We ran r2SCAN+U on K<sub>2</sub>FeO<sub>3</sub> (C2/c) and found that its density is 3.30 g/cm³. We ran r2SCAN+rVV10 on Zn2InPSe2 (P3m1, #156) (temperature: 300) and found that its lattice thermal conductivity along c at 300 K by the Boltzmann equation in r2SCAN is 12.50 W/(m K). We ran PBEsol on TiMoB<sub>2</sub>C (R3m) and found that its bulk modulus is 297 GPa. When a (3 1 1)-oriented ZnN<sub>2</sub>O<sub>2</sub>F<sub>4</sub> surface (C2/m) is calculated with r2SCAN+rVV10, the surface energy is 0.43 J/m². We ran r2SCAN+rVV10 on ScSbS3 (R3m) and found that its volume is 22.7 Å³ per atom. When CaIrAl4As2 (R-3m) is calculated with r2SCAN, the energy of formation is -0.88 eV per atom. In experiments on GaAlO3 (alloy, R-3c), the band gap is 6.45 eV (film, XPS energy-loss onset). When beta-GaAlO<sub>3</sub> is calculated with DD-RSH-CAM with spin-orbit coupling, the calculated band gap is 6.95 eV. When Sn3SeS2 (Pnma) (temperature: 900, bands: hse06, carriers: electrons, doping: 19) is calculated with perturbation theory (r2SCAN), the electronic permittivity, as AMSET was given it is 13.3. We ran r2SCAN on marcasite-type RuTe<sub>2</sub> (Pnnm) and found that its net moment is 0.00 μB per atom. When CuZnAsO4 (P31) (temperature: 300) is calculated with r2SCAN+U, the lattice thermal conductivity along c at 300 K by the Boltzmann equation in r2SCAN+U is 0.59 W/(m K). We ran BSE on r2SCAN on MgGa(BO<sub>3</sub>)(CO<sub>3</sub>) (R3) and found that its linear dichroism of the B K edge is 27.20 Mb. When SrLa<sub>4</sub>Pb<sub>2</sub>GeBi (C2/m) is calculated with r2SCAN, the net moment is 0.00 μB per atom. When V<sub>5</sub>MoN<sub>6</sub> (P-62m) is calculated with r2SCAN, the energy of formation is -1.23 eV per atom. We ran HSE06 on GaCl (Fm-3m) and found that its calculated band gap is 2.29 eV. We ran HSE06 on Y5Bi3O12 (Im-3m) and found that its calculated least direct gap is 3.92 eV and its calculated band gap with spin-orbit coupling is 3.84 eV. When Zn2Sc3SbS8 (R-3m) is calculated with HSE06, the volume is 21.4 Å³ per atom. We ran r2SCAN on Ti<sub>2</sub>Cu<sub>2</sub>Be<sub>15</sub> (R-3m) and found that its volume is 9.2 Å³ per atom. When TlRh<sub>5</sub>S<sub>8</sub> (P-1) is calculated with r2SCAN, the bulk modulus is 74 GPa. When ZrTiRu<sub>2</sub>Rh<sub>2</sub>Al<sub>2</sub> (R3m) (temperature: 300) is calculated with HSE06, the lattice thermal conductivity along c at 300 K by the Boltzmann equation in HSE06 is 23.77 W/(m K). In the lab, Co2FeGa (Fm-3m) shows a saturation moment per atom of 1.29 μB (at 4.2 or 5 K). We ran r2SCAN on Heusler Co<sub>2</sub>FeGa and found that its largest atomic moment is 2.95 μB, its magnetisation is 1.32 T and its size of the spin polarisation at Fermi level is 6 %. We ran PBEsol on Ca<sub>2</sub>Pd<sub>6</sub>P (Fm-3m) and found that its net moment is 0.00 μB per atom. We ran r2SCAN on LuBeCrO<sub>4</sub> (Pnma) (temperature: 300) and found that its share of the heat-carrying phonons' scattering that is by four-phonon collisions at 300 K by the Boltzmann equation in r2SCAN is 2.7 % and its free path beyond which half of the heat is carried at 300 K by the Boltzmann equation in r2SCAN is 124.2 nm. When Sr<sub>2</sub>Al<sub>2</sub>TiGeO<sub>6</sub>(BO<sub>3</sub>)<sub>2</sub> (P-3) is calculated with r2SCAN, the density is 4.00 g/cm³, the energy above competing phases is 35 meV/atom and the cohesive energy is 6.26 eV/atom. When Ca7Cr4O16(PO4)2 (P1) is calculated with r2SCAN+U, the energy of formation is -2.66 eV per atom. When CrMnCo<sub>4</sub>GaSn (P4/mmm) is calculated with r2SCAN (remark: the magnetic order is undecided), the largest atomic moment is 3.39 μB, the magnetisation is 1.01 T, the size of the spin polarisation at Fermi level is 14 % and the lead of parallel spins over the best other order is 2 meV per magnetic atom. We ran HSE06 on Na<sub>6</sub>O(PO<sub>4</sub>)Cl (F-43m) and found that its calculated band gap is 4.08 eV. When Li<sub>2</sub>BeSiS<sub>4</sub> (I-4) (temperature: 300) is calculated with r2SCAN, the lattice thermal conductivity along c at 300 K by the Boltzmann equation in r2SCAN is 17.37 W/(m K). We ran r2SCAN+rVV10 on Tl<sub>4</sub>In<sub>4</sub>(BH<sub>4</sub>)I<sub>7</sub> (Pm) and found that its volume is 29.5 Å³ per atom. We ran HSE06 on LiBa3CeMgCd4As7 (R3m) (temperature: 300) and found that its lattice thermal conductivity along c at 300 K by the Boltzmann equation in HSE06 is 1.59 W/(m K). We ran r2SCAN on CaInO (P4/mmm) and found that its net moment is 0.00 μB per atom. We ran r2SCAN+rVV10 on a (1 0 0)-oriented K<sub>3</sub>Cu<sub>5</sub>Se<sub>5</sub> surface (C222<sub>1</sub>) and found that its surface energy is 0.29 J/m². We ran Boltzmann equation in r2SCAN on CoGaV<sub>3</sub>Se<sub>8</sub> (R3m) (remark: without scattering by spins) and found that its ratio of the best direction's lattice thermal conductivity to the worst's at 300 K by the Boltzmann equation in r2SCAN is 1.39, its lattice thermal conductivity in its worst direction at 300 K by the Boltzmann equation in r2SCAN is 4.36 W/(m K) and its mean lattice thermal conductivity in r2SCAN at 300 K is 5.5 W/(m K).